HSE03 predicts that Mg5ZnO6 (No. 12) has a calculated widest gap near the Fermi level of 4.995 eV and a calculated gap between filled and empty levels of 4.995 eV. PBEsol+D3(BJ) gives phenacite-type trigermanium tetranitride a calculated widest gap near the Fermi level of 1.843 eV and a calculated gap between filled and empty levels of 1.843 eV. PBE0 predicts that V(S)^{0} in wurtzite zinc(II) sulfide (No. 186) (calculated in a cell of 36 atoms) has a calculated widest gap near the Fermi level of 3.881 eV and a calculated gap between filled and empty levels of 3.881 eV. As measured, undoped ZnS (2H, P63mc) has a band gap of 3.91 eV (2 K, gap at Gamma). HSE03 gives V(In)^{0} (site 2 of 2) in In2YAlN4 (No. 156) (32-atom supercell, +1.5% in-plane biaxial strain, (0001)-oriented in the ordered crystal's frame) (remark: doubtful) a calculated widest gap near the Fermi level of 0.775 eV. HSE06@PBE gives Mo(Se)^{0} in a sheet of molybdenum(IV) selenide (MoSe2) (-1% in-plane biaxial strain, 36-atom supercell) (remark: doubtful) a calculated widest gap near the Fermi level of 1.295 eV. PBE0 predicts that 2H-carborundum (at a (0001) biaxial strain of -0.75%) has a calculated widest gap near the Fermi level of 3.791 eV and a calculated gap between filled and empty levels of 3.791 eV. In the lab, unstrained SiC (2H, P63mc) shows a band gap of 3.2 eV. mBJ gives Cl(O) (site 2 of 4) in Mg6ZnO7 (No. 166) (with 4.76% chlorine) a calculated widest gap near the Fermi level of 3.209 eV and a calculated gap between filled and empty levels of 0.000 eV. GGA-PBEsol gives Br(Se) in Cd2ZnS2Se (No. 44) (sublattice concentration 1/5) a calculated widest gap near the Fermi level of 1.018 eV and a calculated gap between filled and empty levels of 0.000 eV. GGA-PBE predicts that Sr8H8Br7Cl (No. 12) (near configuration) has a calculated widest gap near the Fermi level of 3.873 eV and a calculated gap between filled and empty levels of 3.873 eV. GGA-PBEsol predicts that lead zirconate titanate 50/50 (Pb2ZrTiO6) (No. 8) has a calculated widest gap near the Fermi level of 2.728 eV and a calculated gap between filled and empty levels of 2.728 eV. PBE0 predicts that Al3As2Sb (No. 156) has a calculated widest gap near the Fermi level of 1.819 eV and a calculated gap between filled and empty levels of 1.819 eV. GGA-PBEsol gives Ga4AlP5 (I-4m2) a calculated widest gap near the Fermi level of 1.446 eV and a calculated gap between filled and empty levels of 1.446 eV. GGA-PBE gives Zn(Cd) in cadmium metasilicate (CdSiO3) (No. 155) (sublattice concentration 1/8) a calculated widest gap near the Fermi level of 1.664 eV and a calculated gap between filled and empty levels of 1.664 eV. Experimentally, undoped CdSiO3 (P21/c) has a band gap of 5.1 eV (powder, 10 K, synchrotron UV-VUV luminescence excitation edge). HSE06@PBE gives V(S)^{0} (next to 2 Si and 1 Sn) in SnSiS2Se2 (No. 6) (calculated in a cell of 24 atoms) a calculated widest gap near the Fermi level of 0.924 eV and a calculated gap between filled and empty levels of 0.924 eV. PBEsol0 predicts that Cd2HgS3 (Cm) has a calculated widest gap near the Fermi level of 2.170 eV and a calculated gap between filled and empty levels of 2.170 eV. r²SCAN+rVV10 predicts that Sb(Te) (next to 3 Ge and 3 Sc) in Sc2Ge2Te5 (No. 164) (with 5% antimony) has a calculated widest gap near the Fermi level of 0.691 eV and a calculated gap between filled and empty levels of 0.000 eV. HSE06@PBE predicts that ordered Cd0.25Mg0.75O (No. 6) has a calculated widest gap near the Fermi level of 3.250 eV and a calculated gap between filled and empty levels of 3.250 eV. GGA-PBEsol gives BST 50/50 (BaSrTi2O6) (No. 8) a calculated widest gap near the Fermi level of 1.934 eV and a calculated gap between filled and empty levels of 1.934 eV. In the lab, BaSrTi2O6 (alloy, Pm-3m) shows a band gap of 3.46 eV (film, optical absorption edge). HSEsol gives Au substituting for Zn in MgZnTe2 (P-4m2) (1 in 8) a calculated widest gap near the Fermi level of 1.651 eV, a calculated gap between filled and empty levels of 0.280 eV and a largest spin moment on one atom of 0.150 μB. GGA-PBEsol predicts that Sc2GaAlO6 (No. 146) has a calculated widest gap near the Fermi level of 4.377 eV and a calculated gap between filled and empty levels of 4.377 eV. HSE06@PBE predicts that Bi(Lu) in Cs2LiLuCl6 (No. 225) (sublattice concentration 1/4) has a calculated widest gap near the Fermi level of 5.299 eV and a calculated gap between filled and empty levels of 5.299 eV. HSE06@PBE gives ordered Si0.75Ge0.25O2 (No. 5) a calculated widest gap near the Fermi level of 6.401 eV and a calculated gap between filled and empty levels of 6.401 eV. optB88-vdW gives ordered Ge0.625Si0.375 (No. 156) a calculated widest gap near the Fermi level of 0.228 eV and a calculated gap between filled and empty levels of 0.228 eV. HSE06 predicts that ordered Sn0.75Ge0.25O2 (No. 71) has a calculated widest gap near the Fermi level of 2.711 eV and a calculated gap between filled and empty levels of 2.711 eV.